First-principles data

compound & symmetry & functional & G-modulus [GPa] & Young's modulus E [GPa] & Poisson's ratio ν & volumetric mass density [g cm⁻³] & B [GPa] & universal anisotropy & measured \\
\hline
Hg$_3$HfO$_2$F$_6$ & No. 166 & r2SCAN+rVV10 & 23.7 & 64.1 & 0.35 & 8.68 & 64.8 & 2.2 & - \\
BaMn$_2$Bi$_2$ & No. 139 & r2SCAN+rVV10 & 19.3 & 49.9 & 0.29 & 7.54 & 39.6 & 0.32 & - \\
ScHfZn$_4$ & No. 47 & r²SCAN & 69.0 & 169 & 0.23 & 8.02 & 103 & 0.22 & - \\
Zr6GeSb2 & P-62m & r²SCAN & 63.1 & 162 & 0.28 & 7.27 & 121 & 0.04 & - \\
YRhIn$_5$ & No. 123 & r²SCAN & 39.5 & 102 & 0.29 & 7.97 & 79.1 & 0.07 & - \\
Bi$_2$O$_2$(BO$_3$) & No. 36 & r²SCAN & 45.1 & 115 & 0.27 & 8.25 & 79.6 & 0.38 & - \\
DyPdSb & No. 186 & r²SCAN & 45.3 & 117 & 0.29 & 9.68 & 92.5 & 0.34 & - \\
VMo$_4$ & No. 12 & r²SCAN & 114 & 298 & 0.31 & 9.53 & 259 & 0.36 & - \\
RhIrSn$_4$ & No. 123 & r²SCAN & 35.5 & 97.0 & 0.37 & 9.96 & 122 & 0.04 & - \\
KVO$_2$(SO$_4$) & No. 19 & r²SCAN & 15.5 & 39.4 & 0.28 & 2.89 & 27.7 & 0.59 & - \\
Hf3Ni2Pd2As4 & Pm & r²SCAN & 62.9 & 164 & 0.31 & 10.4 & 141 & 0.12 & - \\
La$_8$NiRh$_5$ & No. 82 & r²SCAN & 16.1 & 44.3 & 0.38 & 7.73 & 59.1 & 0.56 & - \\
YScN$_2$ & No. 123 & r²SCAN & 143 & 341 & 0.19 & 5.12 & 186 & 0.01 & - \\
YZrPt$_2$ & No. 11 & r²SCAN & 34.9 & 96.4 & 0.38 & 11.5 & 133 & 0.91 & - \\
manganochromite (MnCr$_2$O$_4$) & - & r2SCAN+U & 70.8 & 189 & 0.33 & 4.91 & 187 & 0.48 & density = 4.97 g/cm³ (spinel), bulk modulus = 212 GPa (powder, 300 K, synchrotron XRD in helium-loaded diamond-anvil cell) \\
Zr$_6$ZnAl & No. 123 & r²SCAN & 53.0 & 135 & 0.27 & 6.41 & 99.0 & 0.43 & - \\
Y$_3$MgNi$_8$ & No. 160 & r²SCAN & 52.5 & 139 & 0.32 & 7.25 & 130 & 0.27 & - \\
Rb2W3O9(TeO3) & P31c & r²SCAN & 27.0 & 70.0 & 0.30 & 6.11 & 47.1 & 3.2 & - \\
CaY$_2$MgAu$_4$ & No. 166 & r²SCAN & 22.7 & 62.4 & 0.37 & 9.84 & 82.4 & 0.62 & - \\
Sc$_3$MgFe$_8$ & No. 160 & r²SCAN & 63.1 & 160 & 0.27 & 5.74 & 114 & 0.29 & - \\
YbRhGe & No. 62 & r²SCAN & 46.6 & 123 & 0.32 & 10.5 & 113 & 0.52 & - \\
blödite-type Na$_2$Ni(SO$_4$)$_2$·4H$_2$O & - & r2SCAN+U & 22.9 & 57.6 & 0.26 & 2.53 & 39.8 & 0.30 & density = 2.43 g/cm³ (nickelblödite) \\
VW & No. 221 & r²SCAN & 60.3 & 168 & 0.39 & 13.5 & 259 & 0.76 & - \\
MgZr3N & Cmcm & r²SCAN & 66.0 & 164 & 0.24 & 5.55 & 103 & 0.33 & - \\